WC gives Heusler GdPd₂In (+2% (001) biaxial strain, out-of-plane dimension fixed) a net magnetic moment of 1.8 μB/atom.
MACE-MPA-0 (machine-learned potential) gives InGaN2 [Cm] a formation energy of -0.2 eV/atom.
HSE06+D3 gives AsSeCl [P3m1] a calculated band gap of 1.8 eV.
r2SCAN+rVV10 gives Fe₂NiPb [F4̄3m] a volume of 14 Å³/atom.
HSE predicts that Mg₂LaZnP₃ [P6₃/mmc] has a volume of 23 Å³/atom.
PET-OMat-S+D3(BJ) (machine-learned potential) gives GaS [R3m] (+3% biaxial strain in the (0001) plane) a volume of 22 Å³/atom. Measurements on unstrained GaS (P63/mmc) find a volume of 21.57 Å³/atom (diffraction).
r²SCAN gives Mo₂RhPt [Pmmm] a calculated band gap of 0.0 eV.
GGA-PBEsol predicts that SrMg₂Sb₂ [P3̄m1] has a highest zone-centre vibration of the computed cell of 247.4 cm⁻¹.
SG4 gives YAg₂Zn₂ [I4/mmm] a calculated band gap of 0.0 eV.
rev-vdW-DF2 gives platinum(IV) sulfide (PtS₂) [P6₃mc] ((0001) in-plane biaxial strain of +0.8%) a volume of 19 Å³/atom. In experiments on unstrained PtS2 (P-3m1), the volume is 18.26 Å³/atom (diffraction).
HSE gives ordered Hg₀.₅Zn₀.₅Te [P3m1] a calculated smallest direct gap of 0.692 eV.
HSE gives Pb₄CoCuAg₂N₂ [I4/mmm] a volume of 20 Å³/atom.